Computed values

Crystal; Symmetry; Case; experiment; Functional; Remark; Result
SrCuBi; #187; -; -; r²SCAN+rVV10+SOC; -; density of electronic states g(E) within roughly 0.4 eV on either side of the Fermi level 0.240 states/eV per atom
HfTa2NbN4; P3m1; neutral Hf-on-Nb antisite, 32-atom cell; -; r²SCAN; -; "mean outward displacement of first-shell atoms from the defect site 0.022 Å; maximum displacement of a host atom from its unrelaxed position 0.024 Å"
NiAgCu4Al2(11-20); #160; 10.3 Å slab; -; SG4; doubtful: it includes the strain energy of another functional's geometry; surface energy per unit area 1.6 J m-2
beta-tungsten diphosphide(100); -; 7.9 Å slab; -; GAM; doubtful: it includes the strain energy of another functional's geometry; surface energy per unit area 2.3 J m-2
Rb2SrCdAs2; #115; neutral strontium antisite on the rubidium site (SrRb), 24-site supercell; -; r²SCAN; -; "mean outward displacement of first-shell atoms from the defect site -0.060 Å; maximum displacement of a host atom from its unrelaxed position 0.244 Å"
Hf4MoPd3(110); #123; 4.6 Å slab; -; r²SCAN; -; electron work function 4.0 eV
WCoNi2(100); #139; 3.5 Å slab; -; r²SCAN; doubtful: the cells may be in different spin or electronic states, so their differences needn't come from the stated change; surface energy per unit area 3.0 J m-2
zircon scandium vanadate; -; sodium at the vanadium position (Na_V), substitution level 1/8; undoped ScVO4 (I41/amd): optical gap = 3.49 eV (77 K, lowest band of the luminescence excitation spectrum); HSE; -; "calculated largest eigenvalue gap in the neighborhood of the Fermi level 2.499 eV; calculated gap between the highest occupied and lowest unoccupied levels 2.499 eV; total magnetic moment per cell 4 μ_B; largest local spin magnetic moment μ_spin 0.765 μ_B"
VSnO4; #109; -; -; LDA; -; net magnetic moment μ 0.2 μB per atom
RbGeFBr2; #11; indium at the germanium position (InGe), substitution level 1/6; -; r²SCAN+D3(BJ)-ATM; doubtful: it includes the strain energy of another functional's geometry; substitutional energy 0.1 eV
ordered Ta0.125Nb0.875As0.375P0.625; #5; neutral vacancy on the arsenic sublattice (VAs) (next to 6 Nb), 32-atom simulation cell, with respect to the elemental phases; -; HSE; doubtful: it includes the strain energy of another functional's geometry; ΔE_f 4.4 eV
ordered Hf0.5Ti0.5Ge0.25Si1.75; #5; neutral vacancy on the silicon sublattice (VSi) (next to 1 Ge, 3 Hf, 4 Si and 2 Ti), 24-atom simulation cell, with respect to the elemental phases; -; r²SCAN+SOC; doubtful: it includes the strain energy of another functional's geometry; ΔE_f 2.3 eV
TiMoGe2Si2; #22; -; -; r²SCAN; -; "a-axis lattice constant 4.754 Å; cell length b 8.500 Å; cell parameter along the c axis 8.651 Å; ρ_calc 6.560 g/cc; average nearest-neighbour interatomic distance 2.547 Å; mean interatomic distance between molybdenum and its 10 nearest neighbouring atoms 2.713 Å"
In4Ga4SiP5Sb2; #156; distant dopant pair; -; PET-OMat-S+D3(BJ) (machine-learned potential); -; pair interaction energy E_int (negative values indicate attraction) -0.398 eV
RuIr; #51; -; -; r²SCAN; -; "a-axis lattice constant 4.321 Å; cell length b 2.716 Å; cell parameter along the c axis 4.718 Å; ρ_calc 17.59 g/cc; average nearest-neighbour interatomic distance 2.668 Å; smallest interatomic separation 2.664 Å"
CoNi; #62; -; CoNi (Fm-3m): saturation moment per atom = 1.2 μB (extrapolated to 0 K and infinite field, magnetic induction); AM05; -; net magnetic moment μ 1.2 μB per atom
CaCuAl; #139; neutral copper self-interstitial (Cu_i), 30-atom simulation cell, with respect to the elemental phases; -; GGA-PBEsol; -; ΔE_f 0.6 eV
Ta12Sn3Au; #202; -; -; PET-MAD-S 1.6 (machine-learned potential); -; bulk modulus K 151 GPa
HfZr2Rh3(010); #71; 8.7 Å slab; -; GGA-PBEsol; -; surface energy per unit area 2.2 J m-2
K4BeP2; #166; -; -; r²SCAN; -; ΔH_f -0.5 eV atom⁻¹
Sn3AsTe2; #12; -; -; PET-OMat-S (machine-learned potential); -; "polycrystalline shear modulus in the Voigt-Reuss-Hill approximation 21.42 GPa; E_VRH 55.30 GPa; Poisson's ratio (Voigt–Reuss–Hill average) 0.291; polycrystalline longitudinal elastic wave velocity v_l 3.370 km s⁻¹; polycrystalline shear wave velocity 1.829 km s⁻¹; elastic Debye temperature θ_D 196.3 K"
PtNiAl2; #119; neutral aluminum antisite on the platinum site (AlPt), 36-site supercell; -; r²SCAN; -; density of electronic states g(E) within roughly 0.4 eV on either side of the Fermi level 0.216 states/eV per atom
Ti4TaFe5; #123; -; -; r²SCAN; doubtful; volume per atom 13 Å³ per atom
Sn3Se4; #166; 2D slab, 1L nanosheet; -; r²SCAN+rVV10; doubtful; electron work function 5.2 eV